orthorhombic magnesium metastannate (Cmcm, #63) | DD-RSH-CAM | calculated smallest direct gap 5.113 eV
trigonal ordered CdBeSe₀.₅Te₁.₅ (P3m1, #156) | HSE06 hybrid DFT | calculated smallest direct gap 1.536 eV | hole mass (harmonic mean over directions) 0.338 m_e
BaRhO6Br (P312) | revM11 | calculated smallest direct gap 7.718 eV
tetragonal SrCaSb (I4/mmm, #139) | vdW-DF-cx (remark: doubtful: the gap is so narrow that the bands may be crossed or inverted) | calculated smallest direct gap 0.184 eV
trigonal ordered Ga₀.₆₂₅Al₀.₃₇₅Te₀.₃₇₅Se₀.₆₂₅ (P3m1, #156) | rev-vdW-DF2 | calculated smallest direct gap 0.433 eV
monoclinic ordered Ba₀.₅Sr₀.₅O₂ (C2/m, #12), at 8 GPa | evGW@r²SCAN | calculated smallest direct gap 5.240 eV | median energy of the optical transitions 13.19 eV
hexagonal chromium dinitride (P-6m2, #187) | ωB97X | calculated smallest direct gap 4.570 eV
InS (Pnnm), +1.5% uniaxial strain along [100] | DD-RSH-CAM | calculated smallest direct gap 2.793 eV; vs observed: unstrained InS (orthorhombic, Pnnm): smallest direct gap 2.58 eV (single crystal, 10 K, optical absorption)
chalcopyrite magnesium silicon arsenide (I-42d, #122), -1.5% biaxial strain in the (100) plane | HSE06 hybrid DFT | calculated smallest direct gap 1.743 eV | median energy of the optical transitions 5.123 eV | energy relative to the unstrained cell 3.405 meV/atom | mean in-plane stress, positive in tension -1.556 GPa; vs observed: unstrained MgSiAs2 (I-42d): optical gap 1.83 eV (at an unstated temperature)
dimorphite (As4S3) (Pnma), +1% biaxial strain in the (001) plane | HSE06+D3 | calculated smallest direct gap 2.996 eV | energy relative to the unstrained cell 0.138 meV/atom | mean in-plane stress, positive in tension 0.084 GPa
rhombohedral ordered Mg₀.₂₅Cd₀.₂₅Zn₀.₅S (R3m, #160), +0.75% biaxial strain in the (0001) plane | HSE06 hybrid DFT | calculated smallest direct gap 2.794 eV
Li2HfF6 (P-31m), at 3 GPa | vdW-DF3-opt2 | calculated smallest direct gap 7.757 eV